First-principles data

formula; space group; case; measured; method; calculated energy band gap [eV]
BaNiS2; P4/nmm; +1% uniaxial strain along [110]; -; PBEsol; 0.00
BeS; F-43m; on the lattice of BeSe; unstrained BeS (F-43m): band gap = 5.5 eV; SCAN; 3.90
ZrVSi4; P2; -; -; LAK; 0.00
Ba2ZrSnO6; Fm-3m; -; BaZr0.5Sn0.5O3 (alloy, Pm-3m): band gap = 4.2 eV (UV-vis diffuse reflectance at room temperature); GW (G₀W₀@PBE); 5.38